Simulation summary

compound	symmetry	case	method	remark	result	experimental value
Ge3SSe3Te2	P3m1, No. 156	-3.6% biaxial strain in the (0001) plane	rev-vdW-DF2	-	density of states within about 0.2 eV of the Fermi level 0.421 states/eV per atom; energy relative to the unstrained cell 23.70 meV/atom; mean in-plane stress, positive in tension -5.031 GPa	-
Co4TaGe6	I-42m, No. 121	-	BLYP	doubtful: it includes the strain energy of another functional's geometry	formation energy 0.13 eV/atom	-
C3H5NS2	P-1, No. 2	at 4.5 GPa	HSE06+D3	-	volume 9.2 Å³/atom	C3H5NS2 (P-1) at ambient pressure: volume 11.34 Å³/atom (120 K, diffraction)
ordered PbS0.5Te0.5	Pmc2_1, No. 26	-	HSE06 hybrid DFT	doubtful: it relaxed to a cell whose proportions differ from the given one's by over 8%	volume 37.9 Å³/atom	-
Fe3Si	Fm-3m	-	optB86b-vdW	-	volume 10.8 Å³/atom	volume 11.24 Å³/atom (diffraction)
C14H4S12	P-1, No. 2	+2% uniaxial strain along [010]	HSE06+D3	-	volume 16.4 Å³/atom	unstrained C14H4S12 (P-1): volume 15.67 Å³/atom (292 K, diffraction)
C4H20B4Cl2N2O6	P-1, No. 2	+0.8% uniaxial strain along [010]	rVV10	-	calculated smallest direct gap 3.838 eV	-
Al2CuS3I	Cm, No. 8	-	HSE03	-	calculated smallest direct gap 2.599 eV	-
Sc2GaN3	Cmcm, No. 63	-1.5% biaxial strain in the (100) plane	r2SCAN meta-GGA	-	lattice constant a 3.611 Å; lattice constant b 18.72 Å; lattice constant c 4.435 Å; density 4.469 g/cm³; mean distance to the nearest neighbour 2.039 Å; shortest distance from Ga to its first shell of neighbours 1.928 Å	-
Cu2PtSc2	I4/mmm, No. 139	-2.4% uniaxial strain along [110]	HSE06 hybrid DFT	-	density of states within about 0.2 eV of the Fermi level 0.341 states/eV per atom	-
iridium diboride	Pmmn, No. 59	-	r2SCAN meta-GGA	-	density of states within about 0.2 eV of the Fermi level 0.261 states/eV per atom	-
RhNiF6	R-3, No. 148	-	PBEsol+DMFT	-	largest lasting moment of a d shell in the paramagnet 1.891 μB; largest instantaneous moment of a d shell 1.920 μB	-
Li2CsICl2	I-42m	-	r2SCAN meta-GGA	doubtful	hole mass (harmonic mean over directions) 4.139 m_e	-
Rb2SiSb2	Ibam, No. 72	-0.5% biaxial strain in the (010) plane	HSE06 hybrid DFT	-	lattice constant a 7.635 Å; lattice constant b 14.71 Å; lattice constant c 6.998 Å; density 3.741 g/cm³; mean distance to the nearest neighbour 3.041 Å; shortest distance from Si to its first shell of neighbours 2.600 Å	-
C48H20Cl4	P-1, No. 2	at 4 GPa	PET-MAD-S 1.6+D3(BJ) (machine-learned potential)	-	volume 8.7 Å³/atom	C48H20Cl4 (P-1) at ambient pressure: volume 10.75 Å³/atom (200 K, diffraction)
Pt2RuTiSi5	P3m1, No. 156	-0.75% uniaxial strain along [0001]	DFT (PBEsol)	-	volume 15.8 Å³/atom	-